BaPoO$_3$ (Imma, No. 74) was studied in r²SCAN, harmonic, where its lowest optical phonon at Γ (negative if imaginary) by r2SCAN equals -209 cm⁻¹, its highest phonon at Γ without the LO shift by r2SCAN equals 605 cm⁻¹, its lowest phonon among the waves that double the cell (negative if imaginary) by r2SCAN equals -199 cm⁻¹, its most imaginary phonon (negative, or 0 if there is none) by r2SCAN equals -209 cm⁻¹ and its top of the phonon spectrum by r2SCAN equals 660 cm⁻¹.
AlGaLa (P6/mmm, No. 191) was studied in r²SCAN, harmonic, where its lowest optical phonon at Γ (negative if imaginary) by r2SCAN equals 35 cm⁻¹, its highest phonon at Γ without the LO shift by r2SCAN equals 413 cm⁻¹, its lowest phonon among the waves that double the cell (negative if imaginary) by r2SCAN equals 37 cm⁻¹, its most imaginary phonon (negative, or 0 if there is none) by r2SCAN equals 0 cm⁻¹, its top of the phonon spectrum by r2SCAN equals 413 cm⁻¹ and its mean phonon frequency by r2SCAN equals 156 cm⁻¹.
Within r²SCAN+rVV10, harmonic, VBi$_2$KO$_6$ (Cc, No. 9) is found to have a lowest optical phonon at Γ (negative if imaginary) by r2SCAN of 44 cm⁻¹, a highest phonon at Γ without the LO shift by r2SCAN of 872 cm⁻¹, a lowest phonon among the waves that double the cell (negative if imaginary) by r2SCAN of 30 cm⁻¹, a most imaginary phonon (negative, or 0 if there is none) by r2SCAN of 0 cm⁻¹, a top of the phonon spectrum by r2SCAN of 892 cm⁻¹ and a mean phonon frequency by r2SCAN of 304 cm⁻¹.
Within r²SCAN, harmonic, MgCN$_2$ (R-3m, No. 166) is found to have a lowest optical phonon at Γ (negative if imaginary) by r2SCAN of 260 cm⁻¹, a highest phonon at Γ without the LO shift by r2SCAN of 2140 cm⁻¹, a lowest phonon among the waves that double the cell (negative if imaginary) by r2SCAN of 38 cm⁻¹, a most imaginary phonon (negative, or 0 if there is none) by r2SCAN of 0 cm⁻¹, a top of the phonon spectrum by r2SCAN of 2286 cm⁻¹ and a mean phonon frequency by r2SCAN of 598 cm⁻¹.
Within r²SCAN+rVV10, harmonic, InFr$_5$Te$_4$ (I222, No. 23) is found to have a lowest optical phonon at Γ (negative if imaginary) by r2SCAN of 25 cm⁻¹, a highest phonon at Γ without the LO shift by r2SCAN of 157 cm⁻¹, a lowest phonon among the waves that double the cell (negative if imaginary) by r2SCAN of -8 cm⁻¹, a most imaginary phonon (negative, or 0 if there is none) by r2SCAN of -8 cm⁻¹ and a top of the phonon spectrum by r2SCAN of 166 cm⁻¹.
Within r²SCAN, harmonic, SrC$_2$ (R-3m, No. 166) is found to have a lowest optical phonon at Γ (negative if imaginary) by r2SCAN of 148 cm⁻¹, a highest phonon at Γ without the LO shift by r2SCAN of 1877 cm⁻¹, a lowest phonon among the waves that double the cell (negative if imaginary) by r2SCAN of 42 cm⁻¹, a most imaginary phonon (negative, or 0 if there is none) by r2SCAN of 0 cm⁻¹, a top of the phonon spectrum by r2SCAN of 1887 cm⁻¹ and a mean phonon frequency by r2SCAN of 385 cm⁻¹. As measured, SrC2 (I4/mmm) has a highest zone-centre phonon of 1852 cm⁻¹ (Raman).
Within r²SCAN, harmonic, Y$_2$LaH$_6$ (I4/mmm, No. 139) is found to have a lowest optical phonon at Γ (negative if imaginary) by r2SCAN of 120 cm⁻¹, a highest phonon at Γ without the LO shift by r2SCAN of 1094 cm⁻¹, a lowest phonon among the waves that double the cell (negative if imaginary) by r2SCAN of 69 cm⁻¹, a most imaginary phonon (negative, or 0 if there is none) by r2SCAN of 0 cm⁻¹, a top of the phonon spectrum by r2SCAN of 1131 cm⁻¹ and a mean phonon frequency by r2SCAN of 690 cm⁻¹.
Within r²SCAN+rVV10, harmonic, MoLa$_3$As$_5$ (P6$_3$/mcm, No. 193) is found to have a lowest optical phonon at Γ (negative if imaginary) by r2SCAN of -70 cm⁻¹, a highest phonon at Γ without the LO shift by r2SCAN of 201 cm⁻¹, a lowest phonon among the waves that double the cell (negative if imaginary) by r2SCAN of -48 cm⁻¹, a most imaginary phonon (negative, or 0 if there is none) by r2SCAN of -70 cm⁻¹ and a top of the phonon spectrum by r2SCAN of 205 cm⁻¹.
SrO$_2$ (P1, No. 1) was studied in r²SCAN, harmonic, where its lowest optical phonon at Γ (negative if imaginary) by r2SCAN equals 49 cm⁻¹, its highest phonon at Γ without the LO shift by r2SCAN equals 1062 cm⁻¹, its lowest phonon among the waves that double the cell (negative if imaginary) by r2SCAN equals 21 cm⁻¹, its most imaginary phonon (negative, or 0 if there is none) by r2SCAN equals 0 cm⁻¹, its top of the phonon spectrum by r2SCAN equals 1067 cm⁻¹ and its mean phonon frequency by r2SCAN equals 291 cm⁻¹. As measured, SrO2 (I4/mmm) has a highest zone-centre phonon of 865 cm⁻¹ (powder, Raman).
Y3ScP4 (R-3m) was studied in r²SCAN, harmonic, where its lowest optical phonon at Γ (negative if imaginary) by r2SCAN equals 94 cm⁻¹, its highest phonon at Γ without the LO shift by r2SCAN equals 340 cm⁻¹, its lowest phonon among the waves that double the cell (negative if imaginary) by r2SCAN equals 50 cm⁻¹, its most imaginary phonon (negative, or 0 if there is none) by r2SCAN equals 0 cm⁻¹, its top of the phonon spectrum by r2SCAN equals 340 cm⁻¹ and its mean phonon frequency by r2SCAN equals 213 cm⁻¹.
Al$_8$IrRh$_7$ (P4/mmm, No. 123) was studied in r²SCAN, harmonic, where its lowest optical phonon at Γ (negative if imaginary) by r2SCAN equals 90 cm⁻¹, its highest phonon at Γ without the LO shift by r2SCAN equals 414 cm⁻¹, its lowest phonon among the waves that double the cell (negative if imaginary) by r2SCAN equals 49 cm⁻¹, its most imaginary phonon (negative, or 0 if there is none) by r2SCAN equals 0 cm⁻¹, its top of the phonon spectrum by r2SCAN equals 421 cm⁻¹ and its mean phonon frequency by r2SCAN equals 238 cm⁻¹.
MoS4 (P1) was studied in r²SCAN+rVV10, harmonic, where its lowest optical phonon at Γ (negative if imaginary) by r2SCAN equals 21 cm⁻¹, its highest phonon at Γ without the LO shift by r2SCAN equals 481 cm⁻¹, its lowest phonon among the waves that double the cell (negative if imaginary) by r2SCAN equals -24 cm⁻¹, its most imaginary phonon (negative, or 0 if there is none) by r2SCAN equals -24 cm⁻¹ and its top of the phonon spectrum by r2SCAN equals 481 cm⁻¹.
Within r²SCAN, harmonic, BeCN$_2$ (Cmc2$_1$, No. 36) is found to have a lowest optical phonon at Γ (negative if imaginary) by r2SCAN of 273 cm⁻¹, a highest phonon at Γ without the LO shift by r2SCAN of 1487 cm⁻¹, a lowest phonon among the waves that double the cell (negative if imaginary) by r2SCAN of 64 cm⁻¹, a most imaginary phonon (negative, or 0 if there is none) by r2SCAN of 0 cm⁻¹, a top of the phonon spectrum by r2SCAN of 1630 cm⁻¹ and a mean phonon frequency by r2SCAN of 769 cm⁻¹.
Within r²SCAN, harmonic, Al$_{23}$KO$_{34}$ (Amm2, No. 38) is found to have a lowest optical phonon at Γ (negative if imaginary) by r2SCAN of 39 cm⁻¹, a highest phonon at Γ without the LO shift by r2SCAN of 1070 cm⁻¹, a lowest phonon among the waves that double the cell (negative if imaginary) by r2SCAN of -87 cm⁻¹, a most imaginary phonon (negative, or 0 if there is none) by r2SCAN of -87 cm⁻¹ and a top of the phonon spectrum by r2SCAN of 1083 cm⁻¹.
CaCO$_3$ (C2/c, No. 15) was studied in r²SCAN, harmonic, where its lowest optical phonon at Γ (negative if imaginary) by r2SCAN equals 141 cm⁻¹, its highest phonon at Γ without the LO shift by r2SCAN equals 1395 cm⁻¹, its lowest phonon among the waves that double the cell (negative if imaginary) by r2SCAN equals 87 cm⁻¹, its most imaginary phonon (negative, or 0 if there is none) by r2SCAN equals 0 cm⁻¹, its top of the phonon spectrum by r2SCAN equals 1395 cm⁻¹ and its mean phonon frequency by r2SCAN equals 524 cm⁻¹. Experimentally, CaCO3 (Pnma) has a highest zone-centre phonon of 1575 cm⁻¹ (298 K, Raman spectroscopy).
Within r²SCAN, harmonic, MgGeO3 (R3c) is found to have a lowest optical phonon at Γ (negative if imaginary) by r2SCAN of 243 cm⁻¹, a highest phonon at Γ without the LO shift by r2SCAN of 752 cm⁻¹, a lowest phonon among the waves that double the cell (negative if imaginary) by r2SCAN of 155 cm⁻¹, a most imaginary phonon (negative, or 0 if there is none) by r2SCAN of 0 cm⁻¹, a top of the phonon spectrum by r2SCAN of 777 cm⁻¹ and a mean phonon frequency by r2SCAN of 421 cm⁻¹. In the lab, MgGeO3 (R-3) shows a highest zone-centre phonon of 722 cm⁻¹ (powder, Raman and infrared spectroscopy).
Within r²SCAN, harmonic, rock-salt TiN (Fm-3m) is found to have a lowest optical phonon at Γ (negative if imaginary) by r2SCAN of 522 cm⁻¹, a highest phonon at Γ without the LO shift by r2SCAN of 522 cm⁻¹, a lowest phonon among the waves that double the cell (negative if imaginary) by r2SCAN of 187 cm⁻¹, a most imaginary phonon (negative, or 0 if there is none) by r2SCAN of 0 cm⁻¹, a top of the phonon spectrum by r2SCAN of 601 cm⁻¹ and a mean phonon frequency by r2SCAN of 393 cm⁻¹.
Within r²SCAN+rVV10, harmonic, AgSbTeSe (P3m1, No. 156) is found to have a lowest optical phonon at Γ (negative if imaginary) by r2SCAN of 62 cm⁻¹, a highest phonon at Γ without the LO shift by r2SCAN of 190 cm⁻¹, a lowest phonon among the waves that double the cell (negative if imaginary) by r2SCAN of -8 cm⁻¹, a most imaginary phonon (negative, or 0 if there is none) by r2SCAN of -8 cm⁻¹ and a top of the phonon spectrum by r2SCAN of 198 cm⁻¹.
SrF$_2$ (P-62m, No. 189) was studied in r²SCAN, harmonic, where its lowest optical phonon at Γ (negative if imaginary) by r2SCAN equals 64 cm⁻¹, its highest phonon at Γ without the LO shift by r2SCAN equals 392 cm⁻¹, its lowest phonon among the waves that double the cell (negative if imaginary) by r2SCAN equals 61 cm⁻¹, its most imaginary phonon (negative, or 0 if there is none) by r2SCAN equals 0 cm⁻¹, its top of the phonon spectrum by r2SCAN equals 415 cm⁻¹ and its mean phonon frequency by r2SCAN equals 213 cm⁻¹. When SrF2 (fluorite, Fm-3m) is measured, the highest zone-centre phonon is 383 cm⁻¹ (300 K).
Within r²SCAN, harmonic, BP (P63mc) is found to have a lowest optical phonon at Γ (negative if imaginary) by r2SCAN of 87 cm⁻¹, a highest phonon at Γ without the LO shift by r2SCAN of 822 cm⁻¹, a lowest phonon among the waves that double the cell (negative if imaginary) by r2SCAN of 46 cm⁻¹, a most imaginary phonon (negative, or 0 if there is none) by r2SCAN of 0 cm⁻¹, a top of the phonon spectrum by r2SCAN of 822 cm⁻¹ and a mean phonon frequency by r2SCAN of 551 cm⁻¹. Experiment gives BP (zinc blende, F-43m) a highest zone-centre phonon of 794 cm⁻¹ (300 K, Raman scattering).
Within r²SCAN, harmonic, LiBe4N3 (P21) is found to have a lowest optical phonon at Γ (negative if imaginary) by r2SCAN of 163 cm⁻¹, a highest phonon at Γ without the LO shift by r2SCAN of 1043 cm⁻¹, a lowest phonon among the waves that double the cell (negative if imaginary) by r2SCAN of 88 cm⁻¹, a most imaginary phonon (negative, or 0 if there is none) by r2SCAN of 0 cm⁻¹, a top of the phonon spectrum by r2SCAN of 1136 cm⁻¹ and a mean phonon frequency by r2SCAN of 596 cm⁻¹.
Ru$_7$Si$_8$ (R3, No. 146) was studied in r²SCAN, harmonic, where its lowest optical phonon at Γ (negative if imaginary) by r2SCAN equals 143 cm⁻¹, its highest phonon at Γ without the LO shift by r2SCAN equals 467 cm⁻¹, its lowest phonon among the waves that double the cell (negative if imaginary) by r2SCAN equals 77 cm⁻¹, its most imaginary phonon (negative, or 0 if there is none) by r2SCAN equals 0 cm⁻¹, its top of the phonon spectrum by r2SCAN equals 479 cm⁻¹ and its mean phonon frequency by r2SCAN equals 262 cm⁻¹.
Within r²SCAN, harmonic, NbPO$_5$ (P4$_2$/m, No. 84) is found to have a lowest optical phonon at Γ (negative if imaginary) by r2SCAN of 65 cm⁻¹, a highest phonon at Γ without the LO shift by r2SCAN of 1192 cm⁻¹, a lowest phonon among the waves that double the cell (negative if imaginary) by r2SCAN of -68 cm⁻¹, a most imaginary phonon (negative, or 0 if there is none) by r2SCAN of -68 cm⁻¹ and a top of the phonon spectrum by r2SCAN of 1192 cm⁻¹.
Within r²SCAN+rVV10, harmonic, In$_3$F$_5$ (Pm, No. 6) is found to have a lowest optical phonon at Γ (negative if imaginary) by r2SCAN of 33 cm⁻¹, a highest phonon at Γ without the LO shift by r2SCAN of 422 cm⁻¹, a lowest phonon among the waves that double the cell (negative if imaginary) by r2SCAN of -18 cm⁻¹, a most imaginary phonon (negative, or 0 if there is none) by r2SCAN of -18 cm⁻¹ and a top of the phonon spectrum by r2SCAN of 511 cm⁻¹.